LaGaSe₂ [P2₁] by AM05 => volume per atom 24.5 Å^3/atom
Ba2HfZrO6 [P4/mmm], -1.6% biaxial strain in the (001) plane by PET-OMat-S (machine-learned potential) => volume per atom 14.7 Å^3/atom
Cd₃Zn₃S₂Se₄ [P3m1], under uniaxial strain of -1.6% in the [1-100] direction by PET-OMat-S (machine-learned potential) => volume per atom 25.3 Å^3/atom
Y₂Cu₃In [Cm] by MACE-MPA-0 (machine-learned potential) => volume per atom 20.1 Å^3/atom
Zr₅Ga [Cmmm] by SOGGA11 => volume per atom 21.9 Å^3/atom
TaW [Cmme] by HSEsol => volume per atom 16.5 Å^3/atom
In₃Al₃As₄Sb₂ [Cm] by DFT (r2SCAN) => volume per atom 27.7 Å^3/atom
full-Heusler TiCo₂Ga, under biaxial strain of +1.5% in the (001) plane by DFT-PBEsol => volume per atom 12.1 Å^3/atom; vs experiment: unstrained TiCo2Ga (Fm-3m): volume 12.50 Å³/atom (diffraction)
AgAlS₂ [P-4m2], P = 1.5 GPa by r2SCANh => volume per atom 20.7 Å^3/atom; vs experiment: AgAlS2 (P3m1) at ambient pressure: volume 18.14 Å³/atom (diffraction)
AlBP2 [Pmn21] by MACE-MPA-0 (machine-learned potential) => volume per atom 15.7 Å^3/atom
In3GaSe2S2 [Cm], at 1.5 GPa by PET-OMAD-S+D3(BJ) (machine-learned potential) (remark: doubtful: it relaxed to a cell whose proportions differ from the given one's by over 8%) => volume per atom 21.2 Å^3/atom
BaSrPdZn [R3m] by PET-OMat-S (machine-learned potential) => volume per atom 36.5 Å^3/atom
Ni₂AuSi [P4/mmm] by hybrid DFT (HSE06) => volume per atom 12.4 Å^3/atom
TiNbCr4 [F-43m] by revTPSS => volume per atom 13.2 Å^3/atom
ZnTlAlSeTe3 [P1] by SevenNet-l3i5 (machine-learned potential) => volume per atom 32.1 Å^3/atom
Zn2SnSeS3 [Cm] by hybrid DFT (HSE06) => volume per atom 23.8 Å^3/atom
Al2NP [P-4m2] by DFT-PBEsol => volume per atom 14.8 Å^3/atom
ZnTe [P6₄22], under uniaxial strain of +1.5% in the [0001] direction by DFT (r2SCAN) => volume per atom 26.1 Å^3/atom; vs experiment: unstrained ZnTe (F-43m): volume 28.22 Å³/atom (diffraction)
NbWMo₄ [Cmm2] by HSE12 => volume per atom 15.8 Å^3/atom
Ca₂Y₂AgAuTe₆ [Amm2] by DFT-PBEsol => volume per atom 28.1 Å^3/atom
Rb₅AgO₂Te [P4/mmm] by SevenNet-l3i5 (machine-learned potential) => volume per atom 35.0 Å^3/atom
K₃NaMoWO₈ [P3m1], under uniaxial strain of +0.5% in the [11-20] direction by SOGGA => volume per atom 17.1 Å^3/atom
Mg₂SeS [Pmc2₁] by DFT-PBEsol => volume per atom 24.3 Å^3/atom
Ti₂CoAl₃ [R-3m], P = 2 GPa by SevenNet-l3i5 (machine-learned potential) => volume per atom 14.5 Å^3/atom
Ga₂TaAsO₈ [Cmmm], under biaxial strain of -1.2% in the (010) plane by PET-MAD-S 1.6+D3(BJ) (machine-learned potential) => volume per atom 9.9 Å^3/atom
Mg₄ZnCdS₆ [C2/m], P = 10 GPa by PET-OMAD-S (machine-learned potential) => volume per atom 15.8 Å^3/atom
NaLaTe₂ [R-3m] by TM => volume per atom 33.4 Å^3/atom
BeHg3S4 [I-42m] by DFT (r2SCAN) => volume per atom 22.4 Å^3/atom
Ca2CuNiGe2 [P-4m2] by r2SCAN+rVV10 => volume per atom 19.2 Å^3/atom
Ga₂SeTe₂ [Imm2] by MACE-MPA-0 (machine-learned potential) => volume per atom 30.8 Å^3/atom
Nb3Rh [Pm-3n], -0.5% uniaxial strain along [110] by optPBE-vdW => volume per atom 17.3 Å^3/atom; vs experiment: unstrained Nb3Rh (Pm-3n): volume 16.73 Å³/atom (diffraction)
HfFe₅ [F-43m], P = 5 GPa by OFR2 => volume per atom 12.4 Å^3/atom